Computed values

WC gives Ti$_2$AlC (titanium aluminum carbide) in R3m, rhombohedral (remark: doubtful: it includes the strain energy of another functional's geometry) an energy of formation of -0.75 eV per atom.
MACE-MPA-0 (machine-learned potential) gives NaRhGa in P4/nmm a lowest optical phonon at the zone centre (negative if imaginary) of 88.53 cm⁻¹.
r2SCAN predicts that RuWO$_4$ (ruthenium tungsten oxide) in I4$_1$md, tetragonal has a density of 8.844 g/cm³, a mean distance to the nearest neighbour of 1.927 Å, a lattice constant a of 6.763 Å, a lattice constant c of 5.730 Å, a mean distance from Ru to its 6 nearest neighbours of 2.027 Å and a mean distance from W to its 6 nearest neighbours of 1.970 Å.
rSCAN predicts that KLiSe (potassium lithium selenide) in P4/nmm, tetragonal has a volume of 24.3 Å³ per atom. When it is measured, the volume is 24.62 Å³/atom (diffraction).
rVV10 predicts that LaMo$_2$Si$_2$C in P4/mmm, tetragonal has an energy of formation of -0.43 eV per atom.
HSE06 gives SrVZnF$_6$ (strontium vanadium zinc fluoride) in P312, trigonal a lowest optical phonon at the zone centre (negative if imaginary) of 103.7 cm⁻¹.
MACE-MPA-0 (machine-learned potential) gives the Hf-W compound Hf$_2$W in I4/mmm, tetragonal an energy of formation of 0.10 eV per atom.
PBEsol gives Ag$_2$PS$_4$ in I-42m, tetragonal (remark: without LO-TO splitting) a top optical phonon of 536 cm⁻¹.